Computed values

WTaTe4 (space group P-6m2) by rev-vdW-DF2 → c33 44.99 GPa, c44 18.27 GPa, νH 0.213
WTiS₂Se₂ (space group P3m1, trigonal) by GFN1-xTB (tight binding) (remark: doubtful: it relaxed to a cell whose proportions differ from the given one's by over 8%) → c33 86.15 GPa, c44 3.57 GPa, νH 0.336
wurtzite MgSe (space group P63mc) by DFT-PBEsol → c33 67.97 GPa, c44 13.66 GPa, νH 0.363, longitudinal wave velocity of the polycrystalline aggregate 4.526 km s⁻¹, aggregate shear-wave velocity VS 2.098 km s⁻¹, Debye temperature (elastic) 237.0 K
β1-K₂ThF₆ by DFT-PBEsol → c33 130.7 GPa, c44 15.03 GPa, νH 0.312, longitudinal wave velocity of the polycrystalline aggregate 3.842 km s⁻¹, aggregate shear-wave velocity VS 2.010 km s⁻¹, Debye temperature (elastic) 267.3 K
In2AlP3 (space group I-4m2) by DFT-PBEsol → c33 101.3 GPa, c44 46.76 GPa, νH 0.286, Vickers hardness predicted by an empirical model 5.391 GPa, longitudinal wave velocity of the polycrystalline aggregate 5.438 km s⁻¹, aggregate shear-wave velocity VS 2.975 km s⁻¹
rutile niobium(IV) oxide by DFT (LDA) → c33 362.2 GPa, c44 92.82 GPa, νH 0.340 [measured: NbO2 (tetragonal, I41/a): Poisson's ratio = 0.318 (298 K, Hill average from single-crystal constants, ultrasonic pulse)]
carborundum (SiC) (space group P6₃/mmc, hexagonal) by DFT-PBEsol → c33 524.5 GPa, c44 99.79 GPa
Cd3ZnS3Se (space group R3m) by DFT-PBE → c33 92.91 GPa, c44 17.54 GPa
AlB2-type titanium diboride (space group P6/mmm, hexagonal) by DFT-PBE → c33 454.5 GPa, c44 258.4 GPa, νH 0.120, longitudinal wave velocity of the polycrystalline aggregate 11.51 km s⁻¹, aggregate shear-wave velocity VS 7.567 km s⁻¹, Debye temperature (elastic) 1207 K [measured: C33 = 440 GPa (hexagonal, single crystal, 298 K), C44 = 263.2 GPa (single crystal, 300 K, rectangular parallelepiped resonance), Poisson's ratio = 0.11 (polycrystal), longitudinal speed of sound = 11.285 km/s (ceramic), transverse speed of sound = 7.53 km/s (polycrystal, 293 K, evaluation of measured elastic moduli), Debye temperature = 820 K (calorimetric, low temperature, acoustic modes only convention, low-temperature heat capacity)]
wurtzite beryllium sulphide by DFT (LDA) → c33 237.3 GPa, c44 58.40 GPa
CuPt-ordered Ga₂PAs by DFT-PBE → c33 144.8 GPa, c44 40.59 GPa, νH 0.225, Vickers hardness predicted by an empirical model 6.879 GPa, longitudinal wave velocity of the polycrystalline aggregate 5.299 km s⁻¹, aggregate shear-wave velocity VS 3.155 km s⁻¹
YSc₂InAs₄ (space group I4/mmm, tetragonal) by DFT (r2SCAN) → c33 155.9 GPa, c44 40.63 GPa, νH 0.260, longitudinal wave velocity of the polycrystalline aggregate 5.178 km s⁻¹, aggregate shear-wave velocity VS 2.949 km s⁻¹, Debye temperature (elastic) 345.7 K
2H-SiGe, B4-type starting model by GFN1-xTB (tight binding) → c33 150.2 GPa, c44 29.82 GPa, structural energy difference relative to the P63mc form 9.21 meV per atom
Nb₂CSb MAX phase by DFT-PBEsol → c33 284.2 GPa, c44 116.5 GPa, νH 0.313, longitudinal wave velocity of the polycrystalline aggregate 5.903 km s⁻¹, aggregate shear-wave velocity VS 3.082 km s⁻¹, Debye temperature (elastic) 411.6 K
InAl₂As₃ (space group P3m1, trigonal) by DFT-PBEsol → c33 128.1 GPa, c44 29.99 GPa, νH 0.278, Vickers hardness predicted by an empirical model 5.185 GPa, longitudinal wave velocity of the polycrystalline aggregate 5.024 km s⁻¹, aggregate shear-wave velocity VS 2.785 km s⁻¹
MgZnSe₂ (space group R3m, rhombohedral) by DFT-PBEsol → c33 96.36 GPa, c44 15.98 GPa